Computed values

lacunar spinel GaNb₄S₈ / r²SCAN+D4 / formation energy: -1.22 eV/atom
cubic Laves phase GdFe₂ / r²SCAN0 / formation energy: 0.08 eV/atom [expt.: formation enthalpy = -35 kJ/mol (at 298 K, by solution calorimetry)]
L10 PtHg / HSE06 / formation energy: -0.12 eV/atom
Ba2B6O9(OH)4 (P21) / optB88-vdW / formation energy: -2.44 eV/atom
orthorhombic potassium thioantimonate / PBE0 / formation energy: -1.00 eV/atom
Na₂Ti₂As₂O (I4/mmm) / optB88-vdW / formation energy: -1.37 eV/atom
CdI2-type MgI2 (P-3m1) / vdW-DF3-opt2 / formation energy: -1.08 eV/atom [expt.: formation enthalpy = -366.9 kJ/mol (hexagonal, 298 K)]
demicheleite-(Br) (bismuth sulfobromide) / PBEsol / formation energy: -0.56 eV/atom [expt.: formation enthalpy = -168 kJ/mol (give or take 0.02, at 298 K, from decomposition pressures)]
LiZnP (F-43m) / vdW-DF-cx / formation energy: -0.55 eV/atom
Rb(H2SeO3)(HSeO3) (P212121) / HSEsol / formation energy: -1.11 eV/atom
iridium disulfide (Pnma) / r2SCAN / formation energy: -0.53 eV/atom [expt.: formation enthalpy = -138 kJ/mol]
B19 TiPd (Pmma) / BEEF-vdW / formation energy: -0.49 eV/atom
C15 ScAl₂ / rVV10 / formation energy: -0.48 eV/atom [expt.: formation enthalpy = -141.6 kJ/mol (reaction calorimetry)]
niobium pentafluoride (C2/m) / rVV10 / formation energy: -3.22 eV/atom [expt.: formation enthalpy = -1814 kJ/mol, or -3.133 eV per atom (at 298 K, by fluorine combustion calorimetry)]
BaSn₂S₅ (Pccn) / HSE06 / formation energy: -0.94 eV/atom
C49 zirconium disilicide / HSE06 / formation energy: -0.71 eV/atom [expt.: formation enthalpy = -159.5 kJ/mol, or -0.551 eV/atom (orthorhombic)]
KYbSiS₄ (P2₁) / HSEsol / formation energy: -1.47 eV/atom
BiCu3O2(SeO3)2Cl (Pmmn) / r²SCANh / formation energy: -0.96 eV/atom
Gd(NO₃)(OH)₂ (P2₁) / r²SCAN+rVV10 / formation energy: -1.66 eV/atom
hexagonal niobium disilicide / r²SCAN+D4 / formation energy: -0.57 eV/atom [expt.: formation enthalpy = -0.4771 eV/atom (hexagonal, 298 K)]
rubidium iron molybdate (P3̄m1) / r²SCAN+D4 / formation energy: -2.09 eV/atom
CeCo3B2 (P6/mmm) / optB88-vdW / formation energy: -0.48 eV/atom
hexagonal Mn3Ge (P63/mmc) / HSEsol / formation energy: -0.10 eV/atom
scheelite-type lead tungstate (I4₁/a) / r²SCAN+rVV10 / formation energy: -2.11 eV/atom [expt.: formation enthalpy = -268.1 kcal/mol, or -1.938 eV/atom (stolzite)]